Simulation summary

MoO4Se in P2/m, P = 7.5 GPa / PBEsol / net magnetic moment μ: 0.00 μB per atom
rubidium graphite in P6/mmm, (0001)-plane biaxial strain: -1.5% / CHGNet 0.3.0 (machine-learned potential) / E_strain: 11.09 meV/atom / mean in-plane stress (negative in compression): -8.203 GPa
CdZnSiO4 in Imma / PBE / reciprocal of the direction-averaged inverse hole effective mass: 1.037 m_e
half-Heusler LuNiSb in F-43m / PBEsol (remark: without LO-TO splitting) / highest optical phonon frequency at Γ: 196 cm⁻¹
Mg2O3Zn in P-3m1, +1.6% axial strain along [0001] at fixed cross-section / HSE06@PBE / calculated minimum direct energy gap: 4.929 eV
BGaIn4P6 in Cm / rSCAN (remark: doubtful: it includes the strain energy of another functional's geometry) / heat of formation: -0.22 eV/atom
rhombohedral BaTiO3 in R3m / MACE-MPA-0+D3(BJ) (machine-learned potential) / volume per atom: 13.1 Å³/atom [measured: volume 12.83 Å³/atom (diffraction)]
2H-tin disulfide, (0001)-plane biaxial strain: +3% / PBE+D3(BJ) (remark: doubtful) / static dielectric constant: 17.4 [measured: unstrained SnS2 (P-3m1): static permittivity 6.2 (along c, infrared reflectivity)]
Bi12EuOs4 in Im-3 / PBE+U / volume per atom: 28.1 Å³/atom
BST50 in Imm2 / BLYP / reciprocal of the direction-averaged inverse hole effective mass: 1.401 m_e
calcium hydride in P42/mnm / PET-MAD-S 1.6 (machine-learned potential) / C44: 27.36 GPa / ν_H: 0.245
Sc2GaBi3 in P-6m2 / PBE / lattice parameter a: 4.660 Å / c: 9.207 Å / density: 7.543 g cm⁻³ / average distance from each atom to its closest neighbor: 2.997 Å / smallest first-neighbour distance of bismuth: 3.001 Å / d_max from Bi to its first coordination shell: 3.219 Å
InO3Sc in R32 / PBE (remark: doubtful) / reciprocal of the direction-averaged inverse hole effective mass: 1.465 m_e
C5Si4Sn in Imm2, +1% equibiaxial strain in (001), other strain components zero / HSE06@PBE / calculated energy gap: 1.82 eV
GeNi2Si in Pmm2, +2% equibiaxial strain in (001), other strain components zero / PBEsol / average distance from each atom to its closest neighbor: 2.345 Å / smallest first-neighbour distance of nickel: 2.317 Å / d_max from Ni to its first coordination shell: 2.741 Å
gallium arsenide, +4.5% [110]/[001] shear strain / LDA / calculated minimum direct energy gap: 0.252 eV [measured: unstrained GaAs (cubic, F-43m): band gap 1.42 eV (direct)]
Co3Pd in P-3m1 / MEAM (force field) / C44: 75.88 GPa
CaGeMg in F-43m / PBE+D3 / K_0: 40 GPa
Li4NaS4Tl3 in P-43m / HSE06 / calculated energy gap: 1.49 eV
InN4Sc3 in R-3m, P = 15 GPa / PET-OMAD-S (machine-learned potential) / volume per atom: 10.7 Å³/atom
hafnium titanate in I-4m2, +2% axial strain along [001] at fixed cross-section / PBEsol / E_strain: 3.018 meV/atom / uniaxial stress (tension positive): 4.253 GPa
N12Ta5V5 in P321 / MACE-MPA-0 (machine-learned potential) / volume per atom: 10.3 Å³/atom
O8SiSnZn4 in I-4 / PBEsol / density: 5.143 g cm⁻³ / average distance from each atom to its closest neighbor: 1.839 Å / lattice parameter a: 7.163 Å / c: 6.749 Å / mean Sn-site bond distance (CN = 4): 1.946 Å
As3K4 in Cmcm / PBE / heat of formation: -0.43 eV/atom
V3B4 in Immm, -0.8% biaxial strain in the (001) plane / PBEsol / d_max from B to its first coordination shell: 1.745 Å / perpendicular strain ε_⊥ along the (001) normal: 0.301 %
indium(I) iodide, sheet, uniaxial strain of +1% in the sheet plane, transverse to the shortest primitive vector / GLLB-SC (remark: doubtful) / reciprocal of the direction-averaged inverse hole effective mass: 0.427 m_e
CoNiGeSi in Pmc21, -0.75% uniaxial strain along [010] / PBEsol / lattice parameter a: 3.239 Å / b-axis lattice constant: 5.777 Å / c: 5.227 Å / density: 7.413 g cm⁻³ / average distance from each atom to its closest neighbor: 2.281 Å / smallest first-neighbour distance of nickel: 2.268 Å
epsilon1-copper germanide in Pmmn / PBEsol / volume per atom: 12.3 Å³/atom
AsGaInP in Pmm2, +1% equibiaxial strain in (100), other strain components zero / PBE / lowest Γ-point phonon frequency excluding acoustic modes (imaginary reported as negative): 66.71 cm⁻¹
L12 MnPd3 in Pm-3m / PBEsol / volume per atom: 14.4 Å³/atom [measured: MnPd3 (I4/mmm): volume 14.83 Å³/atom (diffraction)]
CGeSiSn in P3m1 / r2SCAN / volume per atom: 18.5 Å³/atom
H2NbSc in Pmmm / PBE / lattice parameter a: 3.068 Å / b-axis lattice constant: 3.089 Å / c: 4.916 Å / density: 4.984 g cm⁻³ / average distance from each atom to its closest neighbor: 1.949 Å / smallest first-neighbour distance of niobium: 1.928 Å